First-principles data

| Formula | Symmetry | System | Functional | Remark | Result | measured |
|---|---|---|---|---|---|---|
| Cu₂Ga₂Se₃Te | C2, No. 5 | - | SevenNet-l3i5 (machine-learned potential) | without LO-TO splitting | highest zone-center phonon frequency 225 cm⁻¹ | - |
| GaBAs2 | R3m | +0.5% biaxial strain in the (10-10) plane | PBEsol on HSE06 bands + SOC | doubtful: the result may have an error that comes from the set-up or the analysis | electron mobility at 300 K (mean over directions) 263.1 cm²/(V s); electron mobility at 300 K (in the strained plane, on average) 289.1 cm²/(V s); electron mobility at 300 K (normal to the strained plane) 211.2 cm²/(V s); hole mobility at 300 K (mean over directions) 824.7 cm²/(V s); hole mobility at 300 K (in the strained plane, on average) 605.6 cm²/(V s); hole mobility at 300 K (normal to the strained plane) 1263 cm²/(V s) | - |
| Cs₂SiAsP | Ima2, No. 46 | - | r²SCAN | - | volume 35 Å³ per atom | - |
| Li₂Ca₂Br₅Cl | P1, No. 1 | - | PBEsol | - | static dielectric constant 9 | - |
| fluorite-type SrCl2 | Fm-3m | - | G0W0+BSE | - | refractive index at 589 nm with excitons 1.775 | refractive index = 1.65 (at 589 nm) |
| TaW₂Nb | F4̄3m, No. 216 | - | LDA | - | volume 16 Å³ per atom | - |
| NaCaAs | F4̄3m, No. 216 | - | MS2 | - | volume 28 Å³ per atom | - |
| Ta₂PdSb₃ | P4̄m2, No. 115 | on the lattice of Zr2PdSb3 | PBEsol | without LO-TO splitting | highest zone-center phonon frequency 166 cm⁻¹ | - |
| LiTaIrAl | F-43m | - | PET-OMat-S (machine-learned potential) | - | lowest optical phonon at the zone centre (negative if imaginary) 170.3 cm⁻¹; mean lattice thermal conductivity at 300 K 30.13 W/(m K); mean lattice thermal conductivity at 300 K with a single isotope of each element 30.35 W/(m K) | - |
| ZrSn₂S₅Se | P3m1, No. 156 | - | r2SCAN+D3(BJ) | - | volume 23 Å³ per atom | - |
| Mg₂Zr₃In₃ | C222, No. 21 | - | r²SCAN | - | computed band gap 0.0 eV | - |
| PdTeSe4 | P2/m | - | SCAN | - | density of states within about 0.4 eV of the Fermi level 0.381 states/eV per atom | - |
| CoCd₂O₃ | Cc, No. 9 | - | optB86b-vdW | not the ground state | net magnetic moment 0.5 μB per atom | - |
| Cs2YbCl4 | I4/mmm | at 1.5 GPa | PBEsol | - | volume 32 Å³ per atom | - |
| chalcopyrite copper aluminium disulphide | - | +1% uniaxial strain along [001] | PET-MAD-S 1.6 (machine-learned potential) | - | volume 18 Å³ per atom | unstrained CuAlS2 (I-42d): volume = 18.38 Å³/atom (diffraction) |
| Ta₆Cd₃Ag | Amm2, No. 38 | - | r²SCAN | without LO-TO splitting | highest zone-center phonon frequency 190 cm⁻¹ | - |
| TiMo₃ | Immm, No. 71 | - | r²SCAN | - | lattice constant a 4.442 Å; lattice constant b 4.450 Å; lattice constant c 6.293 Å; density 8.963 g/cm³; mean distance to the nearest neighbour 2.721 Å; mean distance from Ti to its 8 nearest neighbours 2.723 Å | - |
| Ti₃O | Cmmm, No. 65 | - | WC | - | computed band gap 0.0 eV | - |
| NaMgRhH₆ | F4̄3m, No. 216 | - | PBEsol | - | static dielectric constant 15 | - |
| LuCuOTe | P4/nmm, No. 129 | - | HSE06 | - | computed smallest direct gap 2.480 eV; hole mass (harmonic mean over directions) 0.410 m_e; shear modulus (Hill average) 36.68 GPa; Young's modulus (Hill average) 95.76 GPa; elastic constant C11 170.4 GPa; elastic constant C12 45.36 GPa | - |
| Ca2HgZnS4 | R3m | - | r2SCAN+D4 | without LO-TO splitting | highest zone-center phonon frequency 352 cm⁻¹ | - |
| MgIn₂Se₂Te₂ | P1, No. 1 | - | PBEsol | - | mean electron effective mass 0.13 electron masses | - |
| diindium pentatelluride (In₂Te₅) | I4/m, No. 87 | -4.5% biaxial strain in the (001) plane | HLE16 | - | mean electronic relative permittivity 11.75; long-wavelength refractive index (mean over directions) 3.428 | - |
| Ba₂BeN₂ | I4/mmm, No. 139 | +1.5% uniaxial strain along [100] | PBEsol+D3(BJ) | - | volume 19 Å³ per atom | - |
| SrGeP₂O₈ | C2/m, No. 12 | - | HSE06 | - | computed smallest direct gap 6.731 eV | - |
| BeCd₂ZnS₄ | R3m, No. 160 | - | SOGGA | - | computed smallest direct gap 1.496 eV | - |
| HfAuCoZn | F4̄3m, No. 216 | - | HSE06 | not the ground state | lowest optical phonon at the zone centre (negative if imaginary) 131.9 cm⁻¹ | - |
| TaMoW₂ | Fm3̄m, No. 225 | - | PBEsol | doubtful | density of states within about 0.2 eV of the Fermi level 0.380 states/eV per atom | - |
| Mo₂SiGe | Cmmm, No. 65 | - | r²SCAN | - | volume 15 Å³ per atom | - |
| monoclinic wolframite-type cupric tungstate | - | +3% biaxial strain in the (010) plane | vdW-DF-cx | not the ground state; doubtful: the run may have ended in a false, metastable or unconverged electronic or spin state | density of states within about 0.4 eV of the Fermi level 0.406 states/eV per atom; largest spin moment on one atom 0.000 μB | unstrained CuWO4 (P-1): ordered moment = 0.67 μB (for Cu) |
| Mo₂CP | P6₃/mmc, No. 194 | on the lattice of V2CP | r²SCAN | doubtful | density of states within about 0.2 eV of the Fermi level 0.481 states/eV per atom | - |
| Be₂Zn₃Se₃TeS | Cm, No. 8 | - | HSE06 | - | volume 21 Å³ per atom | - |